Computed values

LDA predicts that B2 WMo(110) surface (17.9 Å slab) has a computed energy band gap of 0.00 eV.
r²SCAN gives Cl2 Cs2 I4 Sn1 (I4/mmm, no. 139) a computed energy band gap of 0.89 eV.
B3LYP predicts that an isolated sheet of Bi1 F2 N2 Sb1 (C2/c, no. 15) (number of layers: 1) has a computed energy band gap of 3.19 eV.
PBE0@PBE predicts that an isolated sheet of Hf3 S1 Se4 Te1 has a computed energy band gap of 1.89 eV.
r²SCAN predicts that the (10-10) surface of hexagonal diamond (carbon) (slab thickness 17.4 Å, H-passivated) has a computed energy band gap of 2.34 eV. As measured, bulk C (diamond, Fd-3m) has a band gap of 5.4 eV (300 K).
HSE06@PBE predicts that WZ indium phosphide(10-10) surface (10.7 Å slab) has a computed energy band gap of 1.78 eV. In experiments on InP (P63mc), the band gap is 1.42 eV (nanostructure, 300 K, photoluminescence).
HSE06@PBE gives Cd1 Pb1 S1 Se1(11-20) surface (R3m, no. 160) (6.1 Å slab) a computed energy band gap of 2.21 eV.
TPSS gives a sheet of 4H-SnS2 (P63mc) (4 layers) a computed energy band gap of 1.36 eV. In experiments on bulk SnS2 (4-layer polytype, P63mc), the band gap is 2.22 eV (optical absorption).
HSEsol predicts that the (0001) surface of Li2MgPb (P63/mmc) (17.3 Å film) has a computed energy band gap of 0.00 eV.
HSE06@PBE gives a sheet of SnPtSe4 (P21/m) (1 layer) a computed energy band gap of 1.80 eV.
r²SCAN gives an isolated sheet of cadmium chloride (CdCl2) (R-3m, no. 166) (2L) a computed energy band gap of 4.46 eV. When bulk CdCl2 (R-3m) is measured, the band gap is 6.4 eV (single crystal, near-normal-incidence reflectance).
HSE06@PBE gives Au1 I3 Rb1 (C2/m, no. 12) a computed energy band gap of 1.19 eV. In experiments on it, the band gap is 1.11 eV (distorted double perovskite, monoclinic, powder absorption spectroscopy).
HSE06@PBE predicts that a (100) film of HfO2 (about 10 Å thick, with Se for the outermost O) has a computed energy band gap of 1.73 eV.
r²SCAN predicts that the (11-20) surface of Pb2SSe (R-3m) (8.6 Å film) has a computed energy band gap of 1.55 eV. Measurements on bulk PbS0.5Se0.5 (alloy, Fm-3m) find a band gap of 0.33 eV (300 K).
GGA-PBE predicts that C1 N4 Nb4 (I4/m, no. 87) has a computed energy band gap of 0.00 eV.
LDA predicts that the (010) surface of Ga3AlN3P (Cm) (5.0 Å film) has a computed energy band gap of 1.29 eV.